DFT results

| Formula | Space group | experimental value | Theory | Result |
|---|---|---|---|---|
| C₁₀H₆BrNO₂ | P1̄ | - | r2SCAN+rVV10 | rate of change of the band gap with pressure -130 meV/GPa; calculated ∂Eg/∂(ln V) 1.50 eV; calculated volume deformation potential of the minimum direct band gap 1.33 eV; K 11.6 GPa |
| CsAg₃S₂ | C2/m | - | r2SCAN | rate of change of the band gap with pressure 18.3 meV/GPa; calculated ∂Eg/∂(ln V) -0.65 eV; calculated volume deformation potential of the minimum direct band gap -0.23 eV; K 35.4 GPa |
| IrSbS | P2₁/c | - | r2SCAN | rate of change of the band gap with pressure 19.5 meV/GPa; calculated ∂Eg/∂(ln V) -2.87 eV; calculated volume deformation potential of the minimum direct band gap -2.70 eV; K 147 GPa |
| Co(IO₃)₂ | P2₁ | bulk modulus = 29.8 GPa (powder, high-pressure X-ray diffraction) | r2SCAN | rate of change of the band gap with pressure -24.7 meV/GPa; calculated ∂Eg/∂(ln V) 0.68 eV; calculated volume deformation potential of the minimum direct band gap 0.53 eV; volume scaling exponent of the magnetic moment 0.00; K 27.7 GPa |
| TlNbO(P₂O₇) | P2₁/c | - | r2SCAN | rate of change of the band gap with pressure -99.1 meV/GPa; calculated ∂Eg/∂(ln V) 3.14 eV; K 31.7 GPa |
| LaMn₂GeN | Cmcm | - | r2SCAN | rate of change of the band gap with pressure 3.3 meV/GPa; calculated ∂Eg/∂(ln V) -0.31 eV; calculated volume deformation potential of the minimum direct band gap -2.20 eV; volume scaling exponent of the magnetic moment 0.73; K 95.6 GPa |
| Ba₂SnTe₂F₂ | P4̄m2 | - | r2SCAN+rVV10 | rate of change of the band gap with pressure -48.7 meV/GPa; calculated ∂Eg/∂(ln V) 1.98 eV; calculated volume deformation potential of the minimum direct band gap 1.06 eV; K 40.7 GPa |
| Sc₃AlO₆ | Cmc2₁ | - | r2SCAN | rate of change of the band gap with pressure 3.3 meV/GPa; calculated ∂Eg/∂(ln V) -0.57 eV; calculated volume deformation potential of the minimum direct band gap -0.49 eV; K 174 GPa |
| CuMnSbO₆ | P4₂nm | - | r2SCAN+U | rate of change of the band gap with pressure 19.8 meV/GPa; calculated ∂Eg/∂(ln V) -4.18 eV; calculated volume deformation potential of the minimum direct band gap -3.83 eV; volume scaling exponent of the magnetic moment 0.30; K 211 GPa |
| BaSrYNbO₆ | F4̄3m | - | r2SCAN | rate of change of the band gap with pressure 15.8 meV/GPa; calculated ∂Eg/∂(ln V) -2.36 eV; calculated volume deformation potential of the minimum direct band gap -2.36 eV; K 150 GPa |
| Ba₄Te₃S | Pmmm | - | r2SCAN+rVV10 | rate of change of the band gap with pressure -52.9 meV/GPa; calculated ∂Eg/∂(ln V) 1.85 eV; calculated volume deformation potential of the minimum direct band gap 1.85 eV; K 34.9 GPa |
| MnSb4Se7 | Cm | - | r2SCAN+rVV10 | rate of change of the band gap with pressure -35.2 meV/GPa; calculated ∂Eg/∂(ln V) 0.98 eV; calculated volume deformation potential of the minimum direct band gap 0.98 eV; volume scaling exponent of the magnetic moment 0.03; K 27.9 GPa |